DFT results

orthorhombic Cs1 Li1 O6 Ta2 (Amm2) by DFT-PBE → calculated band gap 2.75 eV
trigonal ordered ZnSe0.5Te0.5 (P3m1) by DFT (LDA) → volume 24.6 Å³/atom
bismutocolumbite (bismuth orthoniobate) by DFT-PBEsol → density 7.333 g/cm³, mean distance to the nearest neighbour 1.949 Å, lattice constant a 5.694 Å, lattice constant b 11.66 Å, lattice constant c 4.992 Å, shortest distance from Bi to another atom 2.150 Å; vs expt.: a = 5.683, b = 11.717, c = 4.985 Å (diffraction, on the paper's own axes); BiNbO4 (phase not stated): density 7.297 g/cm³ (from XRD lattice parameters)
trigonal Ag1 Co1 Ga1 (P3m1), spins ferromagnetic by DFT-PBE → lattice constant a 2.827 Å, lattice constant c 6.426 Å, density 8.829 g/cm³, mean distance to the nearest neighbour 2.561 Å
LuBi2O4Cl (P4/mmm), -1.5% biaxial strain in the (001) plane by PBEsol+D3 → energy relative to the unstrained cell 6.176 meV/atom, mean in-plane stress, positive in tension -4.103 GPa
cubic ordered Al0.75In0.25N (Pm-3m), -1% uniaxial strain along [110] by PET-OMat-S (machine-learned potential) (remark: without LO-TO splitting) → highest zone-center phonon frequency 749 cm-1
Hg (P6/mmm), +0.8% uniaxial strain along [0001] by WC (remark: doubtful) → density of states within about 0.2 eV of the Fermi level 0.186 states/eV per atom
GaAl2Sb3 (Cm) by DFT (LDA) (remark: doubtful: it includes the strain energy of another functional's geometry) → formation energy -0.15 eV/atom